First-principles data

Task: estimate the PBEsol result for HfRu2IrO8 in P2/m.
Answer: density of electronic states g(E) within roughly 0.4 eV on either side of the Fermi level 0.551 states/eV per atom

Task: estimate the PBE result for C15 Co2Zr (magnetic ordering: ferromagnetic).
Answer: average volume per atom 14 Å3/atom
Measurements on Co2Zr (Fd-3m) find a volume of 13.89 Å³/atom (diffraction).

Q: What does optB88-vdW give for IrMoO6 in P4/mmm, no. 123?
A: The total DOS at the Fermi energy is 0.373 states/eV per atom.

Task: estimate the rigid-ion Morse (force field) result for BaTiO3 (BTO) in Amm2, no. 38 (+0.5% biaxial strain parallel to (001)) (remark: doubtful).
Answer: elastic strain energy 0.691 meV/atom and half-trace of the in-plane stress tensor (compression negative) 1.712 GPa

Task: estimate the bond-order (force field) result for ordered CdSe0.75Te0.25 in P3m1, no. 156 (remark: without LO-TO splitting).
Answer: top zone-centre optical mode 221 1/cm

Q: What does PBEsol give for RuHfSr2O6 in C2/m, no. 12 (+1% biaxial strain parallel to (100))?
A: The longest center-to-vertex distance in the O coordination polyhedron is 2.064 angstrom and the strain component in the direction normal to (100) is -0.489 %.

Task: estimate the PBEsol result for Al2Pd in Fm-3m, no. 225 (remark: without LO-TO splitting).
Answer: top zone-centre optical mode 283 1/cm

Q: What does MACE-MPA-0 (machine-learned potential) give for a sheet of ordered W0.5Mo0.5Te2 (biaxial strain ε∥ = +1.2%)?
A: The elastic strain energy is 3.312 meV/atom and the mean normal membrane stress (tension positive) is 1.159 N/m.

Q: What does PBE0@PBE give for hexagonal La2O3 in P-3m1 (+2.25% shear strain between [1-100] and [11-20])?
A: The computed bandgap is 6.4 eV.
When unstrained La2O3 (P-3m1) is measured, the band gap is 5.4 eV (single crystal, optical absorption edge).

Q: What does PBEsol give for Ti2CaGeO6 in Fm-3m, no. 225 (under 3 GPa) (remark: without LO-TO splitting)?
A: The top zone-centre optical mode is 904 1/cm.

Task: estimate the PBEsol result for TaSnPt2Te8 in P2/m.
Answer: average volume per atom 27 Å3/atom

Task: estimate the r2SCAN+rVV10 result for calomel (mercury(I) chloride).
Answer: formation energy -0.7 eV/atom
When HgCl (I4/mmm) is measured, the formation enthalpy is -264.9 kJ/mol for Hg2Cl2 (calomel, 298.15 K).